DFT results

- SnGe$_4$SeTe$_4$ in Cm: PBE (remark: doubtful: it includes the strain energy of another functional's geometry) formation energy from the elements -0.16 eV/atom
- AgTe$_3$ in Im-3m: PET-OMat-S (machine-learned potential) formation energy from the elements 0.00 eV/atom
- Mo3ReS4Te4 in #6: LDA (remark: doubtful: it includes the strain energy of another functional's geometry) formation energy from the elements -0.55 eV/atom
- NbPBr in P3m1: LDA (remark: doubtful: it includes the strain energy of another functional's geometry) formation energy from the elements -0.63 eV/atom
- Ba2HgGeO5 in #25: MACE-MPA-0 (machine-learned potential) formation energy from the elements -1.82 eV/atom
- Cu$_2$MgHfO$_4$ in P-3m1: MACE-MPA-0 (machine-learned potential) formation energy from the elements -1.94 eV/atom
- HfTiO$_4$ in Pc: PBEsol formation energy from the elements -3.40 eV/atom [measured: HfTiO4 (orthorhombic alpha-PbO2 type, disordered, Pbcn): formation enthalpy = -2034 kJ/mol (powder, 298 K, oxide-melt solution calorimetry with tabulated oxide enthalpies)]
- Na$_4$GeO$_3$ in Cc: r²SCAN formation energy from the elements -1.62 eV/atom